Computed values

rock-salt SnTe (Fm-3m), -2% biaxial strain in the (110) plane | PET-MAD-S 1.6 (machine-learned potential) | V/N 32 Å³ per atom [experiment: unstrained SnTe (Fm-3m): volume 31.11 Å³/atom (diffraction)]